With PBEsol, we obtain for a sheet of MnCl2 (on the lattice of CoCl2) a largest spin moment on one atom of 4.265 μB. Calculations on Co1 Cr3 Fe2 O8 (Cm, no. 8) with r²SCAN yield a largest spin moment on one atom of 3.890 μB. With PBE, we obtain for a sheet of CrBr3 a largest spin moment on one atom of 2.824 μB. Experiment gives unstrained Mn2V2O7 (alpha, triclinic, P-1) an ordered moment of 5.19 μB (single crystal, for Mn, 4 K, single-crystal neutron diffraction refinement). Calculations on beta-Mn2V2O7 (C2/m, no. 12) (+3% equibiaxial strain in (100), other strain components zero) with PBE+U yield a largest spin moment on one atom of 4.695 μB, an energy relative to the unstrained cell of 15.34 meV/atom and a mean in-plane stress, positive in tension of 5.781 GPa. Measurements on PbFe0.5Nb0.5O3 (alloy, rhombohedral perovskite, R3) find an ordered moment of 0.8 μB (polycrystal, for Fe, 77 K, neutron diffraction). Calculations on Pb2FeNbO6 (Pmm2) (spins ferromagnetic) with B3LYP (remark: doubtful: the run may have ended in a false, metastable or unconverged electronic or spin state) yield a largest spin moment on one atom of 3.821 μB. With r²SCAN, we obtain for Ca8 Ge2 O14 V1 (C2, no. 5) a largest spin moment on one atom of 0.930 μB. As measured, unstrained LiFePO4 (olivine, Pnma) has an ordered moment of 3.93 μB (single crystal, for Fe, 10 K, single-crystal neutron diffraction). With PBE, we obtain for LiFePO4 (Pnma) (+0.8% biaxial strain in the (100) plane) (remark: not the ground state) a largest spin moment on one atom of 3.603 μB, an energy relative to the unstrained cell of 0.539 meV/atom and a mean in-plane stress, positive in tension of 1.309 GPa. With PBE, we obtain for Al5 Fe2 Ge5 (Cmcm, no. 63) a largest spin moment on one atom of 0.910 μB. With LAK, we obtain for BaFe2S4 (P6322) a largest spin moment on one atom of 3.382 μB. Calculations on Eu1 Hf1 Na1 O6 W1 (F-43m, no. 216) with r²SCAN yield a largest spin moment on one atom of 6.522 μB. With HSEsol, we obtain for Hf1 O6 Ru1 Sr2 (I4/m, no. 87) a largest spin moment on one atom of 1.548 μB. Calculations on SrCoMn3O8 (R-3m) with r²SCAN yield a largest spin moment on one atom of 2.950 μB. Calculations on Hf2 Nb1 O8 Ti1 (P2, no. 3) (ε_[010] = -1.5%, uniaxial) with r²SCAN yield a largest spin moment on one atom of 0.525 μB. Calculations on Li3 O16 V8 Zn1 (P-4m2, no. 115) with r²SCAN yield a largest spin moment on one atom of 1.500 μB. Calculations on Cu1 F2 Mn1 O2 (P21/c, no. 14) with r²SCAN yield a largest spin moment on one atom of 3.020 μB. Calculations on Li2MnSiO4 (Fmm2) (-0.5% biaxial strain in the (100) plane) with PBE yield a largest spin moment on one atom of 4.744 μB. Calculations on Cs1 Mn2 Na7 O6 (C2/m, no. 12) with PBE+U yield a largest spin moment on one atom of 4.440 μB. Calculations on C2 Cu1 O6 Tl1 (R-3, no. 148) with PBE (remark: doubtful) yield a largest spin moment on one atom of 0.353 μB. With PBE+U, we obtain for Ba5 Mn2 O10 Sb1 (I4/mmm, no. 139) a largest spin moment on one atom of 3.790 μB. Calculations on a sheet of Mn1 S2 with r²SCAN (remark: not the ground state) yield a largest spin moment on one atom of 3.015 μB. Measurements on Cu1 Mn1 O2 (P-1) find an ordered moment of 3.03 μB (triclinic low-temperature crednerite (C-1 setting), for Mn, 4 K, neutron powder diffraction). Calculations on Cu1 Mn1 O2 (P-1, no. 2) with LAK yield a largest spin moment on one atom of 3.684 μB. Measurements on MnTiO3 (R3c) find an ordered moment of 3.9 μB (for Mn, 2 K, neutron diffraction). Calculations on LiNbO3-type MnTiO3 with r²SCAN (remark: not the ground state) yield a largest spin moment on one atom of 4.448 μB. Calculations on C1 Cr1 Hf1 N1 (Cm, no. 8) with PBE yield a largest spin moment on one atom of 2.179 μB. With PBE, we obtain for Cd1 Mn1 S2 (P3m1, no. 156) a largest spin moment on one atom of 4.261 μB.